Q: What does LAK give for orthorhombic MnRh5 [Cmmm] (remark: doubtful: it includes the strain energy of another functional's geometry)?
A: The E_f is -0.12 eV/atom.

Q: What does revTPSS give for tetragonal NbMo7 [P4/mmm] (pressure: 20 GPa)?
A: The V/N is 14.8 Å³/atom.

Task: estimate the BLYP result for orthorhombic IrAu5 [Cmmm] (remark: doubtful: it includes the strain energy of another functional's geometry).
Answer: E_f 0.34 eV/atom

Task: estimate the GGA-PBEsol result for orthorhombic KCaClBr2 [Cmcm] (remark: without LO-TO splitting).
Answer: highest-frequency Γ mode without LO–TO splitting 241 cm^-1

Task: estimate the MS1 result for MgCdSn2O6 [R3].
Answer: V/N 12.3 Å³/atom

Q: What does HISS give for trigonal ZnIrF6 [P-31c]?
A: The magnetic moment per atom is 0.12 μB/atom.

Task: estimate the r²SCAN result for trigonal WTiSi2C4 [P3m1] (ordered, space group P3m1, 40% unlike pairs).
Answer: a-axis length 3.143 Å, cell length c 10.92 Å, crystal density 5.970 g cm⁻³ and avg. NN distance r_NN 1.931 Å

Q: What does vdW-DF-cx give for MgZn2F6 [P-31m] (remark: doubtful: it includes the strain energy of another functional's geometry)?
A: The E_f is -2.75 eV/atom.

Task: estimate the r2SCAN+D3(BJ) result for C6H7NO3 [P21/m].
Answer: V/N 9.0 Å³/atom
In experiments on it, the volume is 9.54 Å³/atom (200 K, diffraction).

Q: What does PET-OMat-S (machine-learned potential) give for tetragonal Ti2WGe2 [P4/mbm]?
A: The G_H is 92.25 GPa, the VRH-averaged elastic modulus E is 233.2 GPa, the elastic constant C11 is 288.9 GPa, the elastic constant C12 is 162.4 GPa, the elastic constant C13 is 94.72 GPa and the elastic constant C33 is 229.8 GPa.

Q: What does SevenNet-l3i5 (machine-learned potential) give for orthorhombic Ta2OsIr2NiZn2 [C222] (ordered variant in P-4m2) (remark: doubtful: it relaxed to a cell whose proportions differ from the given one's by over 8%)?
A: The V/N is 14.9 Å³/atom.

Q: What does HSE give for NiO [R-3m] (+1.5% uniaxial strain along [1-100])?
A: The largest local magnetic moment (spin contribution) is 1.667 μ_B.
In the lab, unstrained NiO (rhombohedral, R-3m) shows an ordered moment of 2 μB (for Ni, neutron diffraction).

Task: estimate the LDA result for orthorhombic AgCrF5 [Immm] (spin-restricted).
Answer: theoretical E_g 0.00 eV

Task: estimate the HSE result for monoclinic K2Pt4SeS5 [Cm].
Answer: conduction-band effective mass 0.45 mₑ

Q: What does SCAN give for tetragonal YScTe [P4/nmm]?
A: The DOS near E_F (about ±0.2 eV) is 0.901 states/eV per atom.

Task: estimate the r2SCAN+D3(BJ) result for RbOsOBr4 [C2/m].
Answer: V/N 26.3 Å³/atom